Computed values

MACE-MPA-0 (machine-learned potential) gives Sr2AgTlO4 (P4/mmm) (remark: without LO-TO splitting) an ω_max(Γ) of 670 cm^-1.
DFT (PBE) gives HfZr2TiO8 (Pm) (-3% biaxial strain in the (001) plane) an electron effective mass m* of 2.22 m0.
r2SCAN meta-GGA gives the magnesium zinc oxide MgZn₄O₅ (I-4m2, tetragonal) (at 7.5 GPa) a change in cell volume of -4.533 %.
AM05 predicts that Pb3SSe2 (C2/m) (+3.6% biaxial strain in the (001) plane) (remark: doubtful: the gap is so narrow that the bands may be crossed or inverted) has a calculated E_gap of 0.06 eV.
DFT (PBE) predicts that Ga2AlPAs2 (Imm2) (-1.2% uniaxial strain along [001]) has a lattice constant a of 4.020 Å, a b lattice parameter of 12.06 Å, a c-axis length of 5.590 Å, a density ρ of 4.256 g cm⁻³, an average nearest-neighbor distance ⟨d_NN⟩ of 2.420 Å and a shortest bond length from P to its first coordination sphere of 2.391 Å.
HSE03 gives the scandium aluminum carbide ScAl₃C₃ (P6₃/mmc, hexagonal) (-0.5% uniaxial strain along [0001]) (remark: doubtful: the step to a band edge, which was taken from another method's bands, may not hold here) a calculated E_gap of 0.52 eV.
DFT (PBE) predicts that Ti2NbVSi8 (C222) (+6.75% shear strain between [010] and [100]) has a mean density of states in a window of roughly ±0.4 eV centred on E_F of 0.321 states/eV per atom.
SevenNet-l3i5 (machine-learned potential) gives the hafnium zirconium titanium oxide Hf₂ZrTiO₈ (P-42m, tetragonal) (-3% biaxial strain in the (001) plane) a volume per atom of 10.6 Å³ per atom.
PET-MAD-S 1.6 (machine-learned potential) gives the Ga-Al compound GaAl₂ (P-3m1, trigonal) a lowest zone-center optical phonon frequency (negative if imaginary) of 73.00 cm^-1.
PET-OMat-S (machine-learned potential) gives the hafnium titanium nitride Hf₂Ti₃N₅ (R-3m, rhombohedral) (+0.8% uniaxial strain along [0001]) a volume per atom of 10.5 Å³ per atom.
TPSS gives SnPBr (P3m1, trigonal) (remark: doubtful: it includes the strain energy of another functional's geometry) a ΔE_f of -0.21 eV per atom.
PBE0@PBE predicts that chalcopyrite-type NaPN₂ (-2.4% biaxial strain in the (001) plane, other dimensions held) has a calculated E_g (direct) of 7.166 eV.
r2SCAN meta-GGA gives SiGe3O8 (C2) (+1% uniaxial strain along [010]) a volume per atom of 14.6 Å³ per atom.
CHGNet 0.3.0 (machine-learned potential) gives δ′-LiAl₃ (+2.25% shear strain between [001] and [110]) an E_strain of 0.600 meV per atom and a shear stress τ of 0.532 GPa.
r2SCAN+rVV10 gives the niobium aluminum boride NbAlB₄ (Pmmm, orthorhombic) (+2.4% biaxial strain in the (100) plane) a mean density of states in a window of roughly ±0.2 eV centred on E_F of 0.206 states/eV per atom.
vdW-DF gives the strontium niobium ruthenium oxide Sr₂NbRuO₆ (I4/m, tetragonal) a ΔE_f of -2.73 eV per atom.
DFT (PBEsol) predicts that Al₄As₃Sb (Pmm2, orthorhombic) (-1.6% biaxial strain in the (100) plane) has a volume per atom of 23.9 Å³ per atom.
DFT-LDA predicts that TiNiGe half-Heusler has a bulk modulus B of 167 GPa.
r2SCAN meta-GGA predicts that K₂GaBO₄ (F-43m, cubic) has a volume per atom of 13.4 Å³ per atom.
HSE06@PBE gives GeSiN₂O (P2₁, monoclinic) (+0.75% biaxial strain in the (010) plane) a calculated E_g (direct) of 5.292 eV.
PET-OMat-S+D3(BJ) (machine-learned potential) predicts that the cesium manganese sulfide Cs₂MnS₂ (Ibam, orthorhombic) has a volume per atom of 32.3 Å³ per atom. As measured, Cs2MnS2 (Ibam) has a volume of 33.54 Å³/atom (diffraction).
DFT (PBE) predicts that the indium aluminum nitride InAlN₂ (Pmn2₁, orthorhombic) (-3% biaxial strain in the (001) plane) has a harmonic mean of the directional hole effective masses of 0.434 m0, an E_strain of 26.07 meV per atom and a half-trace of the in-plane stress tensor (compression negative) of -10.97 GPa.
PBE+D3 gives the Cd-Al compound CdAl₅ (P2/m, monoclinic) a volume per atom of 17.2 Å³ per atom.
PET-OMat-S (machine-learned potential) gives CaSO₄ (F-43m, cubic) (at 2 GPa) a volume per atom of 24.8 Å³ per atom. In experiments on CaSO4 (Cmcm) at ambient pressure, the volume is 12.63 Å³/atom (diffraction).
DFT (PBEsol) gives the Mn-Ga compound Mn₃Ga (Fm-3m, cubic) (on the lattice of Mn3Si) a total magnetic moment per atom of 0.64 μ_B/atom. Experimentally, unstrained Mn3Ga (tetragonal D0_22, I4/mmm) has a saturation moment per atom of 0.25 μB (approximate value).
MACE-MPA-0 (machine-learned potential) predicts that LaNiSi (I41md) (-2% biaxial strain in the (001) plane) has an E_strain of 4.900 meV per atom and a half-trace of the in-plane stress tensor (compression negative) of -1.906 GPa.
DFT (PBE) predicts that the hafnium platinum silicide Hf₃Pt₂Si₃ (Cmcm, orthorhombic) has a ΔE_f of -1.00 eV per atom.
optB88-vdW predicts that Sc₂AsPO₈ (I-4m2, tetragonal) (+3% uniaxial strain along [100], other dimensions held) has a calculated E_g (direct) of 3.695 eV.
MACE-MPA-0 (machine-learned potential) gives the cobalt ruthenium silicide Co₂RuSi₆ (P-3m1, trigonal) a G_VRH of 34.55 GPa, a modulus of elasticity (Hill average) of 97.19 GPa, a C11 of 229.8 GPa, a C12 of 141.2 GPa, a C13 of 142.9 GPa and a C33 of 246.8 GPa.
PBE+D3(BJ) predicts that O1-NiO₂ (P-3m1, trigonal) (remark: without LO-TO splitting) has an ω_max(Γ) of 629 cm^-1.
SCAN gives the scandium aluminum nitride Sc₂AlN₃ (P-3m1, trigonal) a calculated E_gap of 0.83 eV.
DFT (PBE) gives the barium manganese antimonide BaMnSb₂ (I4/mmm, tetragonal) (+2.4% biaxial strain in the (001) plane) (remark: not the ground state) a lattice strain Δd/d_0 of the (001) planes of -3.470 %.